Calculated properties

DFT (PBE) run on MgZnO2 (space group P3m1), -2.4% uniaxial strain along [11-20] finished: calculated minimum direct band gap = 1.666 eV; vs experimental value: MgZnO2 (alloy, P63mc): band gap 4.5 eV (film)
DFT (PBE) run on PbSrZr2O6 (space group Amm2), on the lattice of BaSrZr2O6 finished: calculated minimum direct band gap = 3.597 eV
DFT (r2SCAN) run on β-cristobalite SiO2 (space group Fd-3m, No. 227), under uniaxial strain of +2.4% in the [001] direction finished: crystal density = 1.959 g/cm^3, mean nearest-neighbour distance = 1.605 Å, distance from silicon to the closest atom in its first coordination shell = 1.605 Å, longest Si bond length in the first coordination shell = 1.605 Å, mean strain normal to the load axis = -0.970 %; vs experimental value: unstrained SiO2 (high cristobalite (cubic), Fd-3m): density 2.21 g/cm³ (high-temperature form)
HSE06@PBE run on TlNaCl2 (space group R-3m, No. 166) finished: calculated minimum direct band gap = 4.396 eV